Cs2ZrF6 (P-3m1): theory against experiment

Lattice constant a: calculated: r2SCAN meta-GGA 6.397 Å; DFT-LDA 6.187 Å; DFT (PBEsol) 6.341 Å | experiment: 6.41 Å (K2GeF6 type)
Volume: calculated: r2SCAN0 19.45 Å³/atom; PBE0 20.53 Å³/atom; revPBE0+SOC 22.06 Å³/atom; DFT (PBE) 21.13 Å³/atom; PET-OMat-S (machine-learned potential) 20.98 Å³/atom; PW91 19.62 Å³/atom; DFT-LDA 17.56 Å³/atom; PET-MAD-S 1.6 (machine-learned potential) 19.51 Å³/atom; SevenNet-0+D3(BJ) (machine-learned potential) 20.06 Å³/atom; r2SCAN meta-GGA 19.62 Å³/atom; HSE06 hybrid DFT 20.53 Å³/atom; DFT (PBEsol) 19.31 Å³/atom; r2SCAN+rVV10 18.89 Å³/atom; mBEEF 20.44 Å³/atom | experiment: 19.81 Å³/atom (diffraction)
Lattice constant c: calculated: DFT-LDA 4.767 Å; r2SCAN meta-GGA 4.958 Å; DFT (PBEsol) 4.976 Å | experiment: 5.01 Å (K2GeF6 type)